Calculated properties

Ge4SSe3 (P21), Cl substituting for S, 1 in 4; HSE06 (remark: doubtful: it includes the strain energy of another functional's geometry); substitution energy E<sub>sub</sub>: 0.76 eV
H<sub>2</sub>ZnSO<sub>5</sub> (C2/c, No. 15), neutral Zn antisite on the S site (Zn<sub>S</sub>), 36-atom cell; PBEsol; M<sub>tot</sub> per cell: 4 μB; largest local magnetic moment (spin contribution): 0.803 μB
SnMo<sub>2</sub>TaS<sub>8</sub> (P-6m2, No. 187), neutral S vacancy (V<sub>S</sub>) (site 4 of 4), 36-atom cell, from the pure elements; LDA (remark: doubtful: it includes the strain energy of another functional's geometry); formation energy: 3.38 eV
AuCaBaO<sub>2</sub>Cl (P2/m, No. 10); HISS; hole conductivity effective mass (directional harmonic mean): 2.666 m_0; G<sub>VRH</sub>: 20.07 GPa; Hill-averaged Young's modulus: 53.10 GPa; max. Γ phonon freq. (computed cell): 628.8 cm⁻¹; mixing energy relative to Ba<sub>2</sub>AuO<sub>2</sub>Cl and Ca<sub>2</sub>AuO<sub>2</sub>Cl in the R-3m structure: 35.78 meV per atom; Poisson's ratio (Voigt–Reuss–Hill average): 0.323
CdSiAsP (I2<sub>1</sub>2<sub>1</sub>2<sub>1</sub>, No. 24); PBEsol (remark: doubtful); orientationally averaged electronic relative permittivity ε<sub>r</sub>,∞: 12.23; directionally averaged long-wavelength refractive index: 3.498
In<sub>2</sub>TaTi<sub>3</sub>C<sub>2</sub> (P3m1, No. 156), (11-20) surface plane, 6.2 Å film; r2SCAN+SOC; mean density of states in a window of roughly ±0.2 eV centred on E<sub>F</sub>: 0.613 states/eV per atom
CaIrGa3 (I4mm), neutral Ca-on-Ga antisite (8-fold site), 25-atom cell, from the pure elements; PBEsol; formation energy: 0.79 eV
YAu2Al4Si (P4/nmm), neutral Al-on-Au antisite (8-fold site), 32-atom cell, from the pure elements; r2SCAN+SOC (remark: doubtful: it includes the strain energy of another functional's geometry); formation energy: 2.73 eV
PdLa<sub>3</sub> (Cmcm, No. 63), neutral La self-interstitial (La<sub>i</sub>), 24-atom cell; vdW-DF2; mean density of states in a window of roughly ±0.4 eV centred on E<sub>F</sub>: 1.297 states/eV per atom
Sr8Sb5Te (I-4), Ca substituting for Sr (site 1 of 2), 1 in 16; r²SCAN; mean density of states in a window of roughly ±0.4 eV centred on E<sub>F</sub>: 0.558 states/eV per atom
Au2In2Bi (Cmc21), (100) surface, 6.4 Å film; PBEsol (remark: doubtful); mean density of states in a window of roughly ±0.2 eV centred on E<sub>F</sub>: 0.275 states/eV per atom
MoW<sub>2</sub>, (101)-cut slab, about 12 Å thick ({310} on the underlying cubic axes); PBEsol; cell parameter a: 3.145 Å; b: 9.944 Å; mean distance to the closest neighbouring atom: 2.648 Å; distance between the outermost atomic planes: 10.51 Å
FeIrPt6 (I4/mmm), (100) surface, 5.8 Å film; HSE06; magnetization M: 0.71 Bohr magnetons per atom
L10 NiCo; PBEsol+SOC; magnetization M: 1.13 Bohr magnetons per atom [experiment: Co0.5Ni0.5 (alloy, Fm-3m): saturation moment per atom = 1.14 μB]
ordered Ge<sub>2.5</sub>Si<sub>1.5</sub>C<sub>3</sub> (P1, No. 1), neutral Si antisite on the C site (Si<sub>C</sub>) (site 4 of 6), 28-atom cell; PBEsol; mean density of states in a window of roughly ±0.4 eV centred on E<sub>F</sub>: 0.123 states/eV per atom
Zn<sub>2</sub>Mg<sub>2</sub>Se<sub>3</sub>Te (Cm, No. 8), (0 1 0) surface plane, 6.3 Å film; HISS (remark: doubtful: it includes the strain energy of another functional's geometry); surface energy σ: 0.45 J m-2
scheelite-type ZnSrF<sub>4</sub>; HSE06; cell parameter a: 5.493 Å; length of lattice vector c: 11.75 Å; ρ<sub>calc</sub>: 4.291 g/cm3; mean distance to the closest neighbouring atom: 2.028 Å; smallest interatomic separation: 1.935 Å [experiment: a = 5.448, c = 11.657 Å (diffraction)]
Ag<sub>2</sub>RbCl<sub>3</sub>, (010)-cut slab, about 8 Å thick (on the ordered crystal's own axes), with Au for the outermost Ag; LDA; ionization energy: 5.34 eV
AlAuNb (P6<sub>3</sub>/mmc, No. 194), neutral Au vacancy (V<sub>Au</sub>), 36-atom cell, from the pure elements; MACE-MPA-0 (machine-learned potential); formation energy: 2.02 eV
AlPt<sub>2</sub>Mg (I4/mmm, No. 139); HSE06; mean density of states in a window of roughly ±0.4 eV centred on E<sub>F</sub>: 0.223 states/eV per atom
Si<sub>5</sub>CGe<sub>4</sub> (Cm, No. 8), (0 1 0) surface plane, 7.5 Å film; HSE06 (remark: doubtful); calculated bandgap energy: 0.30 eV
Ru<sub>2</sub>CaAs<sub>2</sub> (I4/mmm, No. 139), (1 0 0) surface plane, 6.2 Å film; r²SCAN; mean density of states in a window of roughly ±0.2 eV centred on E<sub>F</sub>: 0.579 states/eV per atom
ZnBeS<sub>2</sub> (I-42d, No. 122), (1 1 0) surface plane, 7.2 Å film; r2SCAN+D3(BJ) (remark: doubtful: it includes the strain energy of another functional's geometry); surface energy σ: 0.77 J m-2
AuRb<sub>2</sub>Cl (R-3m, No. 166), neutral Cl vacancy (V<sub>Cl</sub>), 28-atom cell, from the pure elements; MACE-MPA-0 (machine-learned potential); formation energy: 4.20 eV